With r2SCAN+U, we obtain for KYCo2O5 in P4/mmm a V/N of 12 Å^3/atom. With r2SCAN's bands and phonons, by Fröhlich's formula, we obtain for NaCl-type CaSe a larger of the electron and hole Fröhlich coupling constants, using r2SCAN phonons of 1.6. With r²SCAN, we obtain for tetragonal Ni3Fe3Ge2 in P-4m2, tetragonal a net magnetic moment μ of 1.1 μ_B/atom. With r²SCAN, we obtain for Mn2Ti Laves phase (ISPIN = 1) an E_f of 0.0 eV per atom. Experiment gives Mn2Ti (P63/mmc) a formation enthalpy of -87 kJ/mol (give or take 0.023, at 298 K, by drop calorimetry). With r²SCAN, we obtain for orthorhombic GaY2Ge2 in Immm, orthorhombic an E_f of -0.8 eV per atom. Calculations on LiBa2Mg3 in R-3m with r²SCAN yield a V/N of 34 Å^3/atom. Calculations on orthorhombic ZnW4B4 in Immm, orthorhombic with PBE yield an E_f of -0.2 eV per atom. With r²SCAN, we obtain for tetragonal OsCs2I6 in I4/mmm, tetragonal a V/N of 43 Å^3/atom.